xenotime-type ScAsO4; r2SCAN0; theoretical minimum direct band gap 7.49 eV; theoretical Eg^SOC 7.49 eV; density 4.49 g cm⁻³; energy relative to competing phases -126 meV/atom
zinc-blende BePo; HSE06; theoretical minimum direct band gap 2.53 eV; density 7.25 g cm⁻³; energy relative to competing phases -152 meV/atom; vs observed: density 7.3 g/cm³ (sphalerite)
wurtzite-derived Mg2PN3; r2SCAN+rVV10; theoretical minimum direct band gap 4.97 eV
GeSb2S4 [R3m, #160]; HSE06; theoretical minimum direct band gap 0.39 eV
double perovskite Ba2MgWO6; HSE06; theoretical minimum direct band gap 4.47 eV; density 7.23 g cm⁻³; energy relative to competing phases -44 meV/atom
Li2MgHfS4 [C2/m, #12]; HSE06; theoretical minimum direct band gap 2.36 eV
CdIn4P4Se [R3m, #160]; HSE06; theoretical minimum direct band gap 1.20 eV; density 4.89 g cm⁻³; energy relative to competing phases 15 meV/atom
α-Bi2O3 [P21/c]; r2SCAN; theoretical minimum direct band gap 2.96 eV; vs observed: Bi2O3 (β, tetragonal, P-421c): band gap 2.58 eV
BiGaO3 [R3c, #161]; r2SCANh; theoretical minimum direct band gap 4.50 eV; theoretical Eg^SOC 3.91 eV; density 9.01 g cm⁻³; energy relative to competing phases 58 meV/atom
lanarkite-type Pb2MoO5; HSE06; theoretical minimum direct band gap 4.27 eV; density 6.77 g cm⁻³; energy relative to competing phases -16 meV/atom; vs observed: density 7.1 g/cm³ (single crystal)
Zr3GeO8 [P-43m, #215]; HSE06; theoretical minimum direct band gap 5.74 eV; theoretical Eg^SOC 5.70 eV
BaPr2PdO5 [P4/mbm, #127]; HSE06 (remark: 4f levels left out); theoretical minimum direct band gap 4.18 eV; theoretical Eg^SOC 4.08 eV
Ir3S8 [R-3, #148]; r2SCAN; theoretical minimum direct band gap 0.27 eV
KAuO2 [Pmmm, #47]; HSE06; theoretical minimum direct band gap 3.40 eV
Li2PbO3 [C2/c, #15]; HSE06; theoretical minimum direct band gap 3.16 eV; theoretical Eg^SOC 3.16 eV; density 6.91 g cm⁻³; energy relative to competing phases 10 meV/atom
langasite-type Sr3Al3NbSi2O14; r2SCAN0; theoretical minimum direct band gap 6.96 eV; density 4.11 g cm⁻³; energy relative to competing phases -3 meV/atom
Cd3(TeO3)2Cl2 [C2/m, #12]; r2SCAN+D4; theoretical minimum direct band gap 3.24 eV
orthorhombic GeTe; HSE06; theoretical minimum direct band gap 0.60 eV
AgCdGaTe3 [Cm, #8]; HSE06; theoretical minimum direct band gap 0.70 eV; density 5.74 g cm⁻³; energy relative to competing phases 22 meV/atom
Sc3Al5O12 [Ia-3d, #230]; r2SCANh; theoretical minimum direct band gap 5.53 eV; density 3.89 g cm⁻³; energy relative to competing phases 28 meV/atom
Sc2Se2S [C2/m, #12]; HSE06; theoretical minimum direct band gap 2.37 eV
Li2ZnF4 [Imma]; HSEsol; theoretical minimum direct band gap 7.46 eV; density 3.63 g cm⁻³; energy relative to competing phases 9 meV/atom
GdMnO3 [Pnma, #62]; HSE06; theoretical minimum direct band gap 1.80 eV
AgSbCl4 [P2/c]; HSE06; theoretical minimum direct band gap 3.84 eV
CuGa2AsTe2 [I-4m2, #119]; HSE06; theoretical minimum direct band gap 0.87 eV; theoretical Eg^SOC 0.68 eV
FeTiTe [F-43m]; HSE06; theoretical minimum direct band gap 2.63 eV
Al2AsP [P-4m2]; HSE06; theoretical minimum direct band gap 2.13 eV; density 3.06 g cm⁻³; energy relative to competing phases 8 meV/atom
TiSnO4 [Cmmm]; HSE06; theoretical minimum direct band gap 3.47 eV; theoretical Eg^SOC 3.47 eV; density 5.72 g cm⁻³; energy relative to competing phases 34 meV/atom
orthorhombic La2Ti2O7 [Cmc21, #36]; HSE06; theoretical minimum direct band gap 4.71 eV; theoretical Eg^SOC 4.54 eV; density 5.80 g cm⁻³; energy relative to competing phases 8 meV/atom; vs observed: La2Ti2O7 (P21): optical gap 4.05 eV (from a Tauc plot, at an unstated temperature, by diffuse reflectance, on a powder); La2Ti2O7 (monoclinic layered perovskite, P21): density 5.78 g/cm³ (theoretical density from unit cell); La2Ti2O7 (monoclinic perovskite, P21): band gap 3.8 eV
beta-YF3; HSE06; theoretical minimum direct band gap 10.06 eV; theoretical Eg^SOC 10.05 eV; density 4.90 g cm⁻³; energy relative to competing phases -1020 meV/atom; vs observed: density 5.069 g/cm³
CuHg2AlS4 [I-42m, #121]; HSE06; theoretical minimum direct band gap 1.48 eV; density 5.83 g cm⁻³; energy relative to competing phases 19 meV/atom
ScS2 [C2/m]; HSE06; theoretical minimum direct band gap 2.38 eV